Simulation summary

tetragonal ScGaAl<sub>2</sub>N<sub>4</sub> in P-42m / DFT-PBEsol / hole mass (harmonic mean over directions): 2.646 m_e / shear modulus (Hill average): 76.94 GPa / Young's modulus (Hill average): 202.0 GPa / elastic constant C11: 238.2 GPa / elastic constant C12: 147.9 GPa
cubic In<sub>4</sub>C<sub>3</sub>N in Pm-3m / DFT-PBE / density of states within about 0.2 eV of the Fermi level: 0.539 states/eV per atom
cubic LiGa<sub>3</sub> in Pm-3m / DFT (r2SCAN) / density of states within about 0.2 eV of the Fermi level: 0.314 states/eV per atom / shear modulus (Hill average): 25.33 GPa / Young's modulus (Hill average): 66.21 GPa / elastic constant C11: 102.4 GPa / elastic constant C12: 34.46 GPa / elastic constant C44: 20.79 GPa
monoclinic Sn<sub>3</sub>GeSi<sub>2</sub>N<sub>8</sub> in Pm, biaxially strained by -2.25% in the (001) plane / DFT-PBE / lattice constant a: 8.146 Å / lattice constant b: 3.135 Å / lattice constant c: 8.422 Å / density: 5.201 g/cm³ / mean distance to the nearest neighbour: 1.845 Å / shortest distance from Sn to its first shell of neighbours: 1.978 Å
trigonal HfTiN<sub>2</sub> in P-3m1 / DFT (r2SCAN) / density of states within about 0.2 eV of the Fermi level: 0.355 states/eV per atom / mean Fermi velocity: 4.174 10⁵ m/s
trigonal SnSi<sub>2</sub>CGe<sub>2</sub> in P3m1, +2% biaxial (0001) strain at constant perpendicular cell length / DFT (r2SCAN) / mean distance to the nearest neighbour: 2.217 Å / shortest distance from Ge to its first shell of neighbours: 2.384 Å / longest distance from Ge to its first shell of neighbours: 2.663 Å
orthorhombic Ga<sub>4</sub>AlAs<sub>5</sub> in Imm2, -1.5% strain applied along the [100] axis / DFT-PBEsol / longest distance from Ga to its first shell of neighbours: 2.466 Å / mean transverse strain: 0.366 %
rhombohedral Sr<sub>2</sub>NI in R-3m / optB88-vdW / volume: 27.0 Å³ per atom [measured: volume = 26.83 Å³/atom (diffraction)]
YVO4 in I41/amd / PBE+U / net moment: 0.00 μB per atom
Mg6ZnSe7 in R-3m / DFT-PBEsol / density: 4.540 g/cm³ / mean distance to the nearest neighbour: 2.706 Å / lattice constant a: 3.837 Å / lattice constant c: 65.76 Å / mean distance from the Se site to its 6 nearest neighbours: 2.713 Å
zinc-blende AlP in F-43m, at the lattice parameters of GaP / TASK / mean electron mass: 0.31 electron masses
cubic Cd<sub>3</sub>ZnS<sub>4</sub> in P-43m, at the lattice parameters of Cd<sub>3</sub>ZnSe<sub>4</sub> / DFT (LDA) / shear modulus (Hill average): 23.26 GPa / Young's modulus (Hill average): 57.71 GPa / elastic constant C11: 57.84 GPa / elastic constant C12: 26.69 GPa / elastic constant C44: 30.43 GPa
orthorhombic Ba<sub>2</sub>SnS<sub>4</sub> in Ama2 / DFT-PBE / volume: 31.1 Å³ per atom [measured: Ba2SnS4 (Pna21): volume = 29.54 Å³/atom (diffraction)]
hexagonal GeSnO<sub>4</sub> in P6<sub>3</sub> / DFT-PBEsol / volume: 20.4 Å³ per atom
ZrSiS in P4/nmm, +2.4% biaxial strain in the (001) plane / DFT-PBE / energy relative to the unstrained cell: 16.27 meV/atom / mean in-plane stress, positive in tension: 6.155 GPa
rhombohedral Na<sub>3</sub>YCl<sub>6</sub> in R-3 / DFT-PBEsol / energy relative to the P21/c structure: 3.35 meV/atom